Simulation summary

| Compound | Space group | Case | Theory | Remark | Result | measured |
|---|---|---|---|---|---|---|
| NbTiPtSe6 | P3m1 | - | rVV10 | - | lowest Γ-point phonon frequency excluding acoustic modes (imaginary reported as negative) 22.33 1/cm | - |
| BaCu2GeS3Se | P1 | -1% biaxial strain in the (100) plane | GGA-PBEsol | - | cell volume per atom 22 Å³ per atom | - |
| Mg2HgZnS4 | P3m1 | - | PBEsol+D3(BJ) | - | theoretical min. direct gap 1.174 eV | - |
| AgCuAl4 | P4/mmm | - | HSE06 | - | bulk modulus B_0 93 GPa | - |
| N2SeS2O2 | C2/c | pressurized to 0.5 GPa | r2SCAN+D3(BJ) | - | longest Se bond length in the first coordination shell 1.813 Å; ΔV/V -3.546 % | - |
| Ni4Ag | C2/m | - | HSEsol | - | density of states within about 0.4 eV of the Fermi energy 0.274 states/eV per atom; spin polarization around the Fermi energy -26.99 %; largest atomic spin magnetic moment 1.059 μB | - |
| LaCoP | I4_1md | - | GGA-PBEsol | - | density of states within about 0.2 eV of the Fermi energy 0.995 states/eV per atom | - |
| PtPdSi | F-43m | - | GGA-PBEsol | - | density of states within about 0.2 eV of the Fermi energy 0.463 states/eV per atom; avg. Fermi velocity v_F 6.303 10⁵ m/s; direction-averaged ω_p 6.643 eV; (ρλ)_avg over directions 9.514 10⁻¹⁶ Ω m² | - |
| Ti2RhPtAl2 | P-6m2 | - | HSE06 | - | density of states within about 0.2 eV of the Fermi energy 0.372 states/eV per atom; isotropic shear modulus μ (Hill approximation) 34.66 GPa; polycrystalline Young's modulus (Hill) 97.51 GPa; second-order elastic constant C11 289.0 GPa; second-order elastic constant C12 152.5 GPa; second-order elastic constant C13 110.3 GPa | - |
| SnSb2Te4 | R-3m | +2.4% biaxial strain in the (0001) plane | r2SCAN+rVV10 | - | cell volume per atom 33 Å³ per atom | unstrained SnSb2Te4 (R-3m): volume = 31.94 Å³/atom (diffraction) |
| Nb5Ru | P4/mmm | - | LDA | - | density of states within about 0.2 eV of the Fermi energy 0.811 states/eV per atom | - |
| cinnabar-type HgSe | P3_221 | (11-20) biaxial strain, ε = -1.5% | DD-r2SCANH | - | theoretical min. direct gap 1.543 eV | unstrained HgSe (F-43m): band gap = 0.0 eV (zero-gap material) |
| HfSeS | P-3m1 | 2:2 superlattice | r2SCAN+D3(BJ) | - | cell volume per atom 24 Å³ per atom | - |
| Sc2CF2 | P-3m1 | - | GGA-PBEsol | - | cell volume per atom 13 Å³ per atom | - |
| InSbS4 | P2/m | -0.5% uniaxial deformation along [010] | optPBE-vdW | - | lowest Γ-point phonon frequency excluding acoustic modes (imaginary reported as negative) 66.91 1/cm | - |
| KNbO3 | Amm2 | (001) biaxial strain, ε = -2.4% | revTPSS | - | theoretical energy band gap 2.2 eV | - |
| LiY2AuO2Te2 | P-4m2 | +0.8% uniaxial deformation along [100] | HSE06 | - | theoretical min. direct gap 2.065 eV; total energy per atom referenced to zero strain 0.462 meV atom⁻¹; uniaxial stress (tension positive) 0.938 GPa | - |
| ZnY3N | Pmmm | - | r2SCAN+SOC | - | cell volume per atom 22 Å³ per atom | - |
| Ag3LiS2 | R-3m | - | GGA-PBEsol | - | harmonic average of the effective mass of holes over crystal directions 1.309 m₀; second-order elastic constant C11 25.73 GPa; second-order elastic constant C12 18.83 GPa; second-order elastic constant C13 34.79 GPa; second-order elastic constant C33 70.36 GPa | - |
| NaInSiO4 | I-4 | - | SevenNet-l3i5+D3(BJ) (machine-learned potential) | without LO-TO splitting | maximum zone-center phonon frequency (no LO-TO splitting) 860 1/cm | - |
| RbYSeTe | R3m | - | LDA | - | theoretical min. direct gap 2.009 eV | - |
| Cs2K2NaLi3Te4 | Fmm2 | - | r²SCAN | - | average distance between Li and its 4 nearest neighbours 2.930 Å | - |
| SrPb3Se4 | Cmmm | - | GGA-PBEsol | - | lowest Γ-point phonon frequency excluding acoustic modes (imaginary reported as negative) 35.32 1/cm | - |
| Nb2Mo3Si | Cmmm | - | GGA-PBEsol | - | bulk modulus B_0 231 GPa | - |